Compound & Space group & Case & Method & Remark & Result & experimental value \\
\hline
NbPtS2Se2 & #6 & P = 3 GPa & OFR2 & - & near-Fermi-level density of states (DOS, window half-width ≈ 0.2 eV) 0.484 states/eV per atom & - \\
YTaN2O & #99 & P = 10 GPa & HSE12s+SOC & - & theoretical minimum direct band gap 2.179 eV; harmonic average of the effective mass of holes over crystal directions 0.420 m_0; polycrystalline shear modulus in the Voigt-Reuss-Hill approximation 74.86 GPa; isotropic Young's modulus in the Voigt–Reuss–Hill (VRH) scheme 200.7 GPa; elastic constant C11 375.0 GPa; elastic constant C12 163.5 GPa & YTaN2O (alloy, Pnma) at ambient pressure: band gap = 2.1 eV (diffuse reflectance) \\
C14H12O8S4 & #2 & +1% uniaxial strain parallel to [001] & HSE06+D3(BJ) & - & theoretical minimum direct band gap 1.593 eV; harmonic average of the effective mass of holes over crystal directions 2.160 m_0 & - \\
UNiSn2 & #129 & - & r2SCAN meta-GGA & not the ground state; doubtful & enthalpy of formation -0.29 eV atom⁻¹ & - \\
Pb3ZnS4 & P4/mmm & - & PET-MAD-S 1.6 (machine-learned potential) & - & lowest Γ-point phonon frequency excluding acoustic modes (imaginary reported as negative) -157.8 cm⁻¹ & - \\
Cd3S2Se & #115 & - & GLLB-SC & - & CBM effective mass 0.14 m_0 & - \\
MnIn12 & #204 & P = 1 GPa & r2SCAN meta-GGA & - & near-Fermi-level density of states (DOS, window half-width ≈ 0.4 eV) 0.461 states/eV per atom; spin polarization near EF -15.87 %; maximum local spin moment 4.030 μ_B & - \\
cubic MgZrF6 & - & - & HSE06 hybrid DFT & - & volume per atom 15.9 A^3/atom & - \\
alpha-As & - & (0001)-plane biaxial strain: -2.4% & r2SCAN+D3(BJ) & - & strain energy 8.312 meV per atom; mean biaxial stress (tension positive) -2.047 GPa & - \\
In4SSe5 & #12 & - & r2SCAN meta-GGA & - & volume per atom 25.7 A^3/atom & - \\
Ca2As2O7 & #2 & - & HSE06 hybrid DFT & - & theoretical minimum direct band gap 5.562 eV; median of the energy distribution of optical transitions 11.90 eV & - \\
Cr8InGa & #83 & shear strain of +4.5% between the [110] and [001] directions & r2SCAN+SOC & - & theoretical electronic band gap 0.00 eV & - \\
BaSrGeS4 & #11 & -0.8% uniaxial strain parallel to [100] & HSE06 hybrid DFT & - & volume per atom 26.8 A^3/atom & - \\
FeCo2PtN & #123 & - & TPSS & - & theoretical electronic band gap 0.00 eV & - \\
PbCdSTe & #160 & P = 0.5 GPa & HSE06 hybrid DFT & - & theoretical electronic band gap 0.64 eV & - \\
Co2NiIn3 & #123 & - & PBEsol+SOC & - & theoretical electronic band gap 0.00 eV & - \\